Simulation summary

PtCoNi$_{6}$ (R$\bar{3}$m, no. 166) | WC | theoretical band gap E$_{g}$ 0.0 eV
wurtzite CdS (P6$_{3}$mc, no. 186), +3% (0001) biaxial strain, out-of-plane dimension fixed | HSE06@PBE | theoretical band gap E$_{g}$ 1.8 eV; vs observed: unstrained CdS (P63mc): band gap 2.4 eV (bulk)
ScAlO$_{3}$ (Imma, no. 74) | LAK | theoretical band gap E$_{g}$ 4.1 eV
GeSi$_{2}$O$_{6}$ (C222, no. 21), uniaxially strained by +0.8% along [001] | HSE06@PBE | theoretical band gap E$_{g}$ 6.3 eV
NdRh3C (Pm-3m), (001)-plane biaxial strain: +1.5% | r2SCAN (remark: 4f levels left out) | theoretical band gap E$_{g}$ 0.0 eV
ordered Mg$_{0.5}$Zn$_{0.5}$O (P3m1, no. 156), (0001) in-plane biaxial strain of -2.4% | HSE06@PBE | theoretical band gap E$_{g}$ 3.1 eV; vs observed: Mg0.5Zn0.5O (alloy): band gap 4.5 eV (film, metastable solid solution)
cubic BaZrO3 (Pm-3m), -1% biaxial strain in the (111) plane | PBE | theoretical band gap E$_{g}$ 3.1 eV; vs observed: unstrained BaZrO3 (cubic perovskite, Pm-3m): band gap 5.3 eV
GaAlO$_{3}$ (R32, no. 155) | GW (G0W0 from PBE) | theoretical band gap E$_{g}$ 5.9 eV; vs observed: GaAlO3 (alloy, R-3c): band gap 6.45 eV (film, XPS energy-loss onset)
InGaPAs (R3m, no. 160), uniaxially strained by -0.75% along [11$\bar{2}$0] | PBE (remark: doubtful: the gap is so narrow that the bands may be crossed or inverted) | theoretical band gap E$_{g}$ 0.1 eV
Nowotny–Juza LiZnAs | PBEsol | theoretical band gap E$_{g}$ 0.7 eV; vs observed: band gap 1.5 eV (direct)
TiO$_{2}$ (P4$_{2}$/nmc, no. 137), with the lattice vectors of HfO$_{2}$ | GW (G0W0 from PBE) | theoretical band gap E$_{g}$ 2.9 eV; vs observed: unstrained TiO2 (anatase, I41/amd): band gap 3.3 eV (298 K, stated as direct)
NiAs-type CrSb (P63/mmc), +2.4% biaxial strain in the (10-10) plane | SCAN | theoretical band gap E$_{g}$ 0.0 eV; vs observed: unstrained CrSb (P63/mmc): band gap 0 eV (a metal, no gap)